First-principles data

formula	space group	case	functional	result	experiment
wurtzite BeTe	P63mc	-	evGW0@r2SCAN	calculated direct band gap 4.056 eV	BeTe (F-43m): smallest direct gap = 4.2 eV
Na2BiInSe4	P2/m	-	HSE12s	calculated direct band gap 2.046 eV; hole conductivity effective mass (directional harmonic mean) 0.671 mₑ	-
Hg<sub>3</sub>MgSeTe<sub>3</sub>	R3m	-	HISS	calculated direct band gap 0.498 eV; hole conductivity effective mass (directional harmonic mean) 0.118 mₑ	-
wurtzite ZnS	-	-	PBEsol	calculated direct band gap 2.162 eV	band gap = 3.91 eV (2H, 2 K, gap at Gamma)
wurtzite GaP	-	-	HSE06	calculated direct band gap 2.182 eV	GaP (wurtzite, P63mc): band gap = 2.13 eV (nanostructure, 4 K)
P	R-3m	at 6 GPa	HSE06+D3	calculated direct band gap 1.770 eV	P (black phosphorus, Cmce) at ambient pressure: band gap = 0.3 eV (direct)
In<sub>4</sub>SiGe<sub>3</sub>O<sub>14</sub>	R-3m	-	SCAN+rVV10	calculated direct band gap 2.011 eV	-
AlGaPAs	R3m	-3% [0001] uniaxial strain, lateral dimensions fixed	SCAN0	calculated direct band gap 2.894 eV; energy difference ΔE with respect to the unstrained lattice 10.70 meV/atom; tension-positive uniaxial stress -5.605 GPa	-